{"compound": "NiAgAl3 intermetallic", "space_group": "P3m1, trigonal", "system": "(0001) biaxial strain, ε∥ = +3.6%, ε⊥ = 0", "method": "DFT-PBE", "calculated band gap [eV]": 0.00}
{"compound": "Nb2HfMoS4Se4", "system": "sheet", "method": "SCAN", "remark": "doubtful", "CBM depth below vacuum [eV]": 5.70}
{"compound": "PbMgSSe", "space_group": "P4/mmm", "method": "PET-OMat-S (machine-learned potential)", "remark": "without LO-TO splitting", "top zone-centre optical mode [1/cm]": 147}
{"compound": "Mg2TiSiO6", "space_group": "R3, rhombohedral", "system": "-1.6% biaxial strain parallel to (10-10)", "method": "DFT-PBE", "average electron effective mass [mₑ]": 2.20}
{"compound": "RuWO5 (ruthenium tungsten oxide)", "space_group": "I4mm, tetragonal", "method": "DFT (r2SCAN)", "magnetic moment [μB per atom]": 0.22}
{"compound": "AgCuTl2S4 (silver copper thallium sulfide)", "space_group": "I-4, tetragonal", "method": "DFT-PBEsol", "calculated band gap [eV]": 0.00}
{"compound": "orthorhombic SrRuO3", "measured": "volume = 12.08 Å³/atom (diffraction)", "method": "DFT-PBEsol", "volume per atom [Å3/atom]": 11.9}
{"compound": "Ge3P4", "space_group": "P63/m, hexagonal", "method": "PET-OMAD-S (machine-learned potential)", "volume per atom [Å3/atom]": 22.8}
{"compound": "TaW2Mo2C5 (tantalum tungsten molybdenum carbide)", "space_group": "P3m1, trigonal", "system": "at 3 GPa", "method": "DFT-PBE", "DOS within ~0.2 eV of EF [states/eV per atom]": 0.283}
{"compound": "TaPtS4", "system": "sheet, +4.5% biaxial strain in its plane", "method": "PET-MAD-S 1.6 (machine-learned potential)", "remark": "without LO-TO splitting", "top zone-centre optical mode [1/cm]": 327}
{"compound": "ordered In0.5Ga0.5AlO3", "space_group": "R3, rhombohedral", "method": "SevenNet-l3i5 (machine-learned potential)", "remark": "without LO-TO splitting", "top zone-centre optical mode [1/cm]": 681}
{"compound": "HfWTi3C5 (hafnium tungsten titanium carbide)", "space_group": "R3m, rhombohedral", "system": "uniaxial strain ∥ [0001]: +3%, transverse dimensions constant", "method": "DFT-PBEsol", "DOS within ~0.2 eV of EF [states/eV per atom]": 0.215, "E_strained − E_unstrained [meV/atom]": 14.67, "uniaxial normal stress (compression negative) [GPa]": 15.05}
{"compound": "ordered InP0.5As0.5", "space_group": "P-4m2, tetragonal", "system": "-1% biaxial strain parallel to (001)", "method": "GFN1-xTB (tight binding)", "E_strained − E_unstrained [meV/atom]": 1.070, "average in-plane stress (tensile positive) [GPa]": -0.609}
{"compound": "Sr4AlTaO8", "space_group": "C2/m", "method": "DFT (r2SCAN)", "formation energy per atom [eV/atom]": -3.25}
{"compound": "Ti2SiGe", "space_group": "Pmmm", "system": "+1.5% shear strain between [010] and [001]", "method": "DFT (LDA)", "calculated band gap [eV]": 0.00}
{"compound": "elpasolite Cs2NaYCl6", "method": "DFT-PBEsol", "average electron effective mass [mₑ]": 1.62}
{"compound": "Pb2AsTaO6", "space_group": "Amm2, orthorhombic", "method": "DFT-PBEsol", "volume per atom [Å3/atom]": 14.6}
{"compound": "SrMnO3 (strontium manganese oxide)", "space_group": "I4/mcm, tetragonal", "measured": "SrMnO3 (cubic, Pm-3m): ordered moment = 2.6 μB (for Mn, 77 K)", "method": "DFT-PBE", "max. atomic spin moment ms [μB]": 2.222}
{"compound": "Mg2PI", "space_group": "P3m1, trigonal", "method": "PBE+D3(BJ)", "frequency of the lowest Γ-point optical mode (negative values denote imaginary frequencies) [1/cm]": 50.82}
{"compound": "NbO2 (niobium oxide)", "space_group": "I41/amd, tetragonal", "measured": "NbO2 (I41/a): volume = 11.69 Å³/atom (diffraction)", "method": "DFT (LDA)", "volume per atom [Å3/atom]": 11.4}
{"compound": "BiAuNiSn intermetallic", "space_group": "P3m1, trigonal", "method": "DFT-PBE", "remark": "without LO-TO splitting", "top zone-centre optical mode [1/cm]": 182}
{"compound": "ScPb2TaO6 (scandium lead tantalum oxide)", "space_group": "Amm2, orthorhombic", "method": "DFT-PBE", "lattice parameter a [Å]": 8.170, "length of lattice vector b [Å]": 5.847, "unit-cell edge length c [Å]": 5.951, "crystallographic density Dx [g/cc]": 8.601, "average nearest-neighbor distance [Å]": 2.053, "minimum first-shell distance around Pb [Å]": 2.419}
{"compound": "HfZr2NbO8 (hafnium zirconium niobium oxide)", "space_group": "Pmm2, orthorhombic", "system": "+3% strain applied along the [100] axis", "method": "DFT-PBEsol", "largest Hf–ligand distance in the first coordination shell [Å]": 2.088, "mean lateral strain ε_lat [%]": -0.908}
{"compound": "Fe2CoNi2 intermetallic", "space_group": "I4mm, tetragonal", "method": "MACE-MPA-0 (machine-learned potential)", "single-crystal elastic constant C44 [GPa]": 119.6, "isotropic Poisson ratio (VRH)": 0.330, "longitudinal wave velocity of the polycrystalline aggregate [km/s]": 5.466, "vt (polycrystal) [km/s]": 2.754, "elastic Debye temperature θD [K]": 409.1}